Computed values

Q: What does PBE give for monoclinic TaNbO₅ (tantalum niobium oxide) [P2/m] (biaxial ε_∥ = +1.5%, (001) plane) (remark: doubtful)?
A: The mean electron mass is 0.62 m_e.

Q: What does rVV10 give for ZnPbS2 [P4/nmm] (at 2 GPa)?
A: The density of states within about 0.2 eV of the Fermi level is 0.220 states/eV per atom.

Task: estimate the revPBE result for hexagonal-diamond Ge (-0.5% axial strain in the [11-20] direction).
Answer: energy relative to the unstrained cell 0.198 meV/atom and uniaxial stress, positive in tension -0.556 GPa

Q: What does r2SCAN give for rhombohedral AuVO₂ (gold vanadium oxide) [R-3m]?
A: The density of states within about 0.2 eV of the Fermi level is 0.401 states/eV per atom, the mean Fermi velocity is 3.376 10⁵ m/s, the spin polarisation near the Fermi level is 85.84 % and the largest spin moment on one atom is 0.861 μB.

Task: estimate the CHGNet 0.3.0 (machine-learned potential) result for zinc-blende InP [F-43m] (-3% biaxial strain in the (001) plane) (remark: without LO-TO splitting).
Answer: top optical phonon 200 cm-1
Measurements on unstrained InP (zincblende, F-43m) find a highest zone-centre phonon of 308.2 cm⁻¹ (4.2 K, quoted from earlier work).

Q: What does GLLB-SC give for ZrGeSi2O8 [P3] (at 8 GPa) (remark: doubtful)?
A: The hole mass (harmonic mean over directions) is 5.053 m_e.

Task: estimate the PBEsol result for HfCrSb2 [P-3m1] (+1% biaxial strain in the (0001) plane).
Answer: volume 21.8 Å³/atom

Q: What does PBEsol give for LuAlO3 [R3c] (+1.6% biaxial strain in the (0001) plane)?
A: The static permittivity is 23.8.
When LuAlO3 (orthorhombic, Pnma) is measured, the static permittivity is 12 (film, accumulation capacitance).

Q: What does LDA give for cubic intermetallic YGa₃ [Pm-3m]?
A: The bulk modulus is 81 GPa.

Q: What does PBE give for rhombohedral CuInC₂O₆ [R-3] (biaxial ε_∥ = +2.25%, (0001) plane)?
A: The energy relative to the unstrained cell is 5.261 meV/atom and the mean in-plane stress, positive in tension is 3.680 GPa.

Q: What does r2SCAN+rVV10 give for cubic BaSrZrTiO₆ [F-43m] (under 5 GPa pressure)?
A: The calculated smallest direct gap is 2.938 eV.

Task: estimate the HSE06 result for trigonal ordered Mg₀.₇₅Zn₀.₂₅Se [P3m1] (constrained to the Cd₃ZnSe₄ lattice).
Answer: calculated smallest direct gap 2.803 eV

Task: estimate the HSE03 result for an isolated sheet of SnSe (tin selenide).
Answer: calculated smallest direct gap 1.003 eV

Q: What does LDA give for CdPbO2 [P4mm]?
A: The energy of formation is -1.12 eV/atom.

Q: What does PBEsol give for tetragonal intermetallic W₂Ta [I4/mmm]?
A: The resistivity times mean free path, ρλ (in the basal plane) is 9.200 10⁻¹⁶ Ω m² and the resistivity times mean free path, ρλ (along c) is 10.77 10⁻¹⁶ Ω m².

Task: estimate the HSE06 result for tetragonal SrPbTi₂O₆ (strontium lead titanium oxide) [P4/mmm] (biaxial ε_∥ = -1.2%, (001) plane).
Answer: calculated band gap 3.15 eV
When Pb0.5Sr0.5TiO3 (alloy) is measured, the optical gap is 3.55 eV (film).

Task: estimate the GFN1-xTB (tight binding) result for rhombohedral GeSi₂N₄ [R3m] (-2.4% axial strain in the [1-100] direction) (remark: doubtful).
Answer: hole mass (harmonic mean over directions) 1.654 m_e

Task: estimate the PBEsol result for cubic Ba₂SnTiO₆ (barium tin titanium oxide) [Fm-3m] (-1% axial strain in the [110] direction).
Answer: volume 13.3 Å³/atom

Q: What does PET-OMat-S (machine-learned potential) give for trigonal ordered Cd₀.₅Hg₀.₅S [P3m1] (remark: without LO-TO splitting)?
A: The top optical phonon is 274 cm-1.

Task: estimate the PBE result for trigonal intermetallic AgCu₂Al [P3m1] (constrained to the AgCu₂Sn lattice).
Answer: mean distance to the nearest neighbour 2.654 Å and mean distance from the Al site to its 14 nearest neighbours 2.972 Å

Task: estimate the HSE06@PBE result for In3Al3P4As2 [Cm] (+1.6% biaxial strain in the (010) plane, other dimensions held).
Answer: calculated smallest direct gap 1.900 eV

Q: What does MACE-MPA-0 (machine-learned potential) give for cubic Na₃CuBr₄ (sodium copper bromide) [P-43m]?
A: The bulk modulus is 17 GPa.

Task: estimate the PET-OMat-S (machine-learned potential) result for orthorhombic VMnAl₂B₂ (vanadium manganese aluminum boride) [Amm2] (biaxial ε_∥ = +1%, (001) plane).
Answer: volume 10.7 Å³/atom

Q: What does LDA give for orthorhombic CuVSeTe [Pmm2]?
A: The net moment is 0.00 μB/atom.